Computed values

Crystal & Symmetry & lab value & Functional & Remark & Result \\
\hline
tetragonal Al$_{4}$Cu$_{3}$LiTe$_{8}$ & No. 81 & - & r2SCAN & - & formation energy -0.53 eV per atom \\
triclinic Ge$_{5}$SiO$_{12}$ & No. 2 & - & r2SCAN & - & shear modulus 161 GPa; E-modulus 401 GPa \\
trigonal Be$_{4}$MgCaP$_{4}$ & No. 164 & - & r2SCAN & - & V/N 15.1 Å^3/atom \\
monoclinic AgRu$_{3}$Fe$_{3}$ & No. 12 & - & r2SCAN & - & formation energy 0.09 eV per atom \\
trigonal CoGeNS$_{2}$ & No. 164 & - & r²SCAN+rVV10 & - & total magnetic moment per atom 0.00 μ_B/atom \\
alpha-magnesium sulfate & - & bulk modulus 64.11 GPa (neutron powder diffraction to 6.4 GPa at room temperature) & r²SCAN+rVV10 & - & bulk modulus B 81 GPa \\
orthorhombic PtSiO$_{4}$ & No. 74 & - & r2SCAN & - & ρ 6.37 g/cm³; energy relative to competing phases 210 meV per atom; cohesion energy 5.23 eV per atom \\
orthorhombic TiBaP$_{2}$ & No. 63 & - & r2SCAN & - & ρ 4.19 g/cm³; energy relative to competing phases 87 meV per atom; cohesion energy 4.57 eV per atom; DOS at the Fermi level 0.01 per eV per atom \\
monoclinic tellurium dioxide (TeO$_{2}$) & No. 14 & - & r²SCAN+rVV10 & - & total magnetic moment per atom 0.00 μ_B/atom \\
rhombohedral Bi$_{2}$PtLa$_{3}$Sb & No. 160 & - & r²SCAN+D4 & - & ρ 8.56 g/cm³; energy relative to competing phases 46 meV per atom; DOS at the Fermi level 0.03 per eV per atom \\
hexagonal V$_{2}$MgSe$_{3}$ & No. 194 & - & r²SCAN+rVV10 & - & largest atomic magnetic moment 2.41 μ_B; volume magnetization μ$_{0M}$ 0.00 T; ferromagnetic stabilization energy relative to the lowest competing magnetic order -201 meV per magnetic atom \\
Co2SbTe & P-6m2 & - & r2SCAN & - & V/N 18.3 Å^3/atom \\
tetragonal Mg$_{2}$La$_{2}$Te$_{5}$ & No. 115 & - & r²SCAN+rVV10 & - & ρ 5.13 g/cm³; energy relative to competing phases 34 meV per atom; cohesion energy 4.20 eV per atom \\
orthorhombic NbCu$_{2}$O$_{3}$ & No. 29 & - & r2SCAN & the magnetic order is undecided & magnitude of the spin polarization at the Fermi level 58 %; ferromagnetic stabilization energy relative to the lowest competing magnetic order 0.0 meV per magnetic atom \\
triclinic Bi$_{2}$CaSiO$_{6}$ & No. 2 & - & r2SCAN & - & calculated band gap 3.55 eV \\
trigonal Ga$_{2}$Ge$_{7}$ & No. 164 & - & r2SCAN & - & ρ 5.41 g/cm³; energy relative to competing phases 23 meV per atom; DOS at the Fermi level 0.09 per eV per atom \\